## orthorhombic AlSiP3 [Pnma]
HSE06 hybrid DFT results
unit-cell parameter a: 5.864 angstrom
cell length b: 9.854 angstrom
lattice constant c: 6.100 angstrom
measured: a = 5.861, b = 9.872, c = 6.088 Å (diffraction, on the paper's own axes)